According to PBEsol, a sheet of SnBiSbTe4 (+1.5% biaxial strain in its plane) has a lowest ω_opt(Γ) (< 0 if imaginary) of 28.68 cm^-1.
In the lab, FeCr2S4 (Fd-3m) shows a volume of 17.83 Å³/atom (diffraction). At the PBEsol level, iron chromium sulfide in #227 shows a V/N of 16.3 Å³/atom.
At the PET-OMat-S (machine-learned potential) level, Co2IrSi6 in #164 shows a G_VRH of 53.50 GPa, a Hill-averaged Young's modulus of 142.6 GPa, a stiffness matrix element C11 of 203.9 GPa, a stiffness matrix element C12 of 83.62 GPa, a stiffness matrix element C13 of 123.4 GPa and a stiffness matrix element C33 of 224.1 GPa.
According to PBE, AgBiGe2P4 in I-4 has an electronic density of states near the Fermi level (within about 0.2 eV) of 0.135 states/eV per atom.
At the HSE06 level, ordered Hf0.25Zr0.5Ti0.25O2 in #35 ((001) in-plane biaxial strain of -3%) shows a calculated min. direct gap of 4.409 eV.
At the PBEsol level, MoWNi in #156 (keeping the MoCoNi lattice) shows a mean nearest-neighbor separation of 2.463 Å and a ⟨d⟩ from the W site to its 12 NNs of 2.606 Å.
At the PBE level, MgCuO2 in #156 shows an electronic density of states near the Fermi level (within about 0.2 eV) of 0.601 states/eV per atom, a degree of spin polarisation around EF of -38.36 % and a max. atomic spin moment ms of 0.467 Bohr magnetons.
At the PBEsol level, ordered W0.5Mo0.5O3 in #25 shows a volumetric mass density of 5.597 g/cm3 and a mean nearest-neighbor separation of 1.820 Å.
According to PBEsol, YSc2N3 in #164 (+2% [0001] uniaxial strain) has a strain energy per atom of 5.487 meV per atom and a tension-positive uniaxial stress of 7.321 GPa.
According to PBE, Na2SrSnO4 in #187 (-1.6% [0001] uniaxial strain) (remark: doubtful: the gap is so narrow that the bands may be inverted) has a reciprocal of the direction-averaged inverse hole effective mass of 2.988 m0.
According to rev-vdW-DF2, PbSnSSe in Amm2 has a unit cell dimension a of 4.288 Å, a b-axis lattice constant of 4.210 Å, a c of 11.73 Å, a volumetric mass density of 6.853 g/cm3 and a mean nearest-neighbor separation of 2.725 Å.
At the r2SCAN level, Ba2SmPaO6 in Fm-3m shows a net spin moment of 0.50 Bohr magnetons per atom.
According to PBE, ordered Hf0.5Ti0.5N in #123 (-1.6% [110] uniaxial strain) has a V/N of 10.6 Å³/atom.
At the PBEsol level, tantalum arsenide in #109 ((001) in-plane biaxial strain of -0.5%) shows a calculated VBM–CBM gap of 0.00 eV.
At the LDA (VWN) level, thallium monoselenide in #216 (remark: doubtful: it includes the strain energy of another functional's geometry) shows a relative total energy (I4/mcm phase taken as zero) of 156.1 meV per atom.
When GaSb (F-43m) is measured, the Knoop hardness is 4.41 GPa, the longitudinal speed of sound is 4.3 km/s, the transverse speed of sound is 2.52 km/s and the Debye temperature is 265 K. When GaSb (zincblende, F-43m) is measured, the Poisson's ratio is 0.31. According to PET-OMAD-S (machine-learned potential), wurtzite GaSb in P63mc has a stiffness matrix element C44 of 22.66 GPa, a Poisson's ratio (Hill) of 0.266, a Vickers hardness predicted by an empirical model of 3.985 GPa, a longitudinal acoustic velocity (polycrystalline average) of 3.854 km s⁻¹, a polycrystalline shear wave velocity of 2.175 km s⁻¹ and a θD from elastic constants of 235.8 K.